Crystal	Symmetry	System	Method	Calculated electronic band gap [eV]	observed
ZrSe2	R-3m, rhombohedral	-1.5% (0001) biaxial strain	HSEsol	0.65	unstrained ZrSe2 (P-3m1): band gap = 1.18 eV
Cd4HgSSe4	R3m, rhombohedral	-0.8% (0001) biaxial strain	DD-r²SCANH	1.16	-